Task: estimate the PBEsol0 result for cubic BaTe (Fm-3m) (constrained to the SrTe lattice).
Answer: calculated E<sub>gap</sub> 2.23 eV

Q: What does PBE give for orthorhombic MgZnO<sub>2</sub> (Pmn2<sub>1</sub>)?
A: The E<sub>f</sub> is -2.02 eV per atom.

Task: estimate the PBE result for rhombohedral GaAlAsSb (R3m).
Answer: electron effective mass m* 0.08 m0

Task: estimate the MACE-MPA-0 (machine-learned potential) result for Sr2FeNbO6 (P4/mmm).
Answer: V/N 13.2 Å³/atom

Q: What does PBE give for orthorhombic Ba<sub>4</sub>Ti<sub>2</sub>PtO<sub>10</sub> (Cmce) (uniaxially strained by +3% along [010])?
A: The calculated smallest valence-to-conduction band gap at the same k-point is 2.003 eV.

Task: estimate the revPBE result for monoclinic CSi<sub>2</sub>O<sub>6</sub> (C2).
Answer: E<sub>f</sub> -1.85 eV per atom

Q: What does GLLB-SC give for a 2D sheet of MoO<sub>3</sub> (isotropic in-plane strain of +1.5%) (remark: doubtful: the result may have an error that comes from the set-up or the analysis)?
A: The electron effective mass m* is 0.81 m0.

When unstrained SiC (R3m) is measured, the volume is 10.35 Å³/atom (diffraction).
Q: What does Tersoff (force field) give for 4H-SiC (+1.5% isotropic strain within the (0001) plane)?
A: The V/N is 10.4 Å³/atom.